DFT results

Within vdW-DF-cx, LiPb2NbO5 [P4mm, No. 99] is found to have a net magnetic moment μ of 0.0 μB per atom.
ordered Sn0.5Ge0.5Te [R3m, No. 160] was studied in r2SCAN+rVV10, where its net magnetic moment μ equals 0.0 μB per atom.
Ca5Ni2B3N5 [P4mm, No. 99] was studied in GGA-PBE, where its net magnetic moment μ equals 0.0 μB per atom.
Within r2SCAN+D3, Ir2TeI4 [Cm, No. 8] is found to have a net magnetic moment μ of 0.0 μB per atom.
RbPt2O3 [R-3m, No. 166] was studied in GGA-PBE, where its net magnetic moment μ equals 0.0 μB per atom.
Within r²SCAN, Hf9Fe2Ni6 [P-31m, No. 162] is found to have a net magnetic moment μ of 0.0 μB per atom.
LiMn6In2Ga2Sn2 [Amm2, No. 38] was studied in r²SCAN, where its net magnetic moment μ equals 0.0 μB per atom.
Within r²SCAN, TlLuTa2O8 [P2] is found to have a net magnetic moment μ of 0.0 μB per atom.
Within GGA-PBE, TaMoC2 [P6_3/mmc, No. 194] is found to have a net magnetic moment μ of 0.0 μB per atom.
Within r²SCAN, LiBaPdPb2 [P4/nmm, No. 129] is found to have a net magnetic moment μ of 0.0 μB per atom.
Within GGA-PBE, CsCl-type LiPd is found to have a net magnetic moment μ of 0.0 μB per atom.
TbAgO2 [R-3m, No. 166] was studied in r²SCAN (remark: 4f moments left out), where its net magnetic moment μ equals 0.0 μB per atom.
Within r²SCAN, GdRe4GeSi [Cmmm, No. 65] is found to have a net magnetic moment μ of 0.0 μB per atom.
Within GGA-PBE, NbIr2B2 [Cc, No. 9] is found to have a net magnetic moment μ of 0.0 μB per atom.
Within r²SCAN, Li5Sr2Ga12 [R-3m, No. 166] is found to have a net magnetic moment μ of 0.0 μB per atom.
Within GGA-PBE, YAgGe [P63mc] is found to have a net magnetic moment μ of 0.0 μB per atom.
NaNi2MnO6 [C2, No. 5] was studied in r2SCAN+U, where its net magnetic moment μ equals 0.0 μB per atom.
Lu4B2O9 [P1, No. 1] was studied in PBE0, where its net magnetic moment μ equals 0.0 μB per atom.
Within GGA-PBE, HoVRu5Ge2 [P4/mmm, No. 123] (remark: 4f moments left out) is found to have a net magnetic moment μ of 0.0 μB per atom.
Within r²SCAN, Rb2LiAlF6 [R-3m, No. 166] is found to have a net magnetic moment μ of 0.0 μB per atom.
Eu3Bi2S6 [C2/m, No. 12] was studied in r2SCAN+rVV10 (remark: the magnetic order is undecided), where its net magnetic moment μ equals 0.0 μB per atom.
Within r²SCAN, Mn3B10 [P2/m, No. 10] (remark: the magnetic order is undecided) is found to have a net magnetic moment μ of 0.1 μB per atom.
Within r²SCAN, ordered PtCd0.5Zn0.5Ga [P4/nmm, No. 129] is found to have a net magnetic moment μ of 0.0 μB per atom.
CaLaV2O6 [P21] was studied in r2SCAN+U, where its net magnetic moment μ equals 0.0 μB per atom.
NaEuHf2O6 [Cmmm, No. 65] was studied in r²SCAN, where its net magnetic moment μ equals 0.6 μB per atom.
ScTa2Au2 [I4/mmm, No. 139] was studied in r²SCAN, where its net magnetic moment μ equals 0.0 μB per atom.
MoCl3 (molybdenum trichloride) [P-62m, No. 189] was studied in vdW-DF3-opt2, where its net magnetic moment μ equals 0.0 μB per atom.
RbIO3 (rubidium iodate) [R3m, No. 160] was studied in r2SCAN+rVV10, where its net magnetic moment μ equals 0.0 μB per atom.
CaMgC [P4/nmm, No. 129] was studied in r²SCAN, where its net magnetic moment μ equals 0.0 μB per atom.
Dy3Co11B4 [P6/mmm] was studied in GGA-PBE (remark: 4f moments left out), where its net magnetic moment μ equals 0.4 μB per atom. In experiments on it, the saturation moment per atom is 1.06 μB.
Within r²SCAN, AuTaO4 [C2/c, No. 15] is found to have a net magnetic moment μ of 0.0 μB per atom.
Fe2O3 (ferric oxide) [Pna2_1, No. 33] was studied in r2SCAN+U, where its net magnetic moment μ equals 0.0 μB per atom. Experimentally, Fe2O3 (Pna21) has a saturation moment per atom of 0.09378 μB (nanostructure, 5 K, SQUID magnetometry).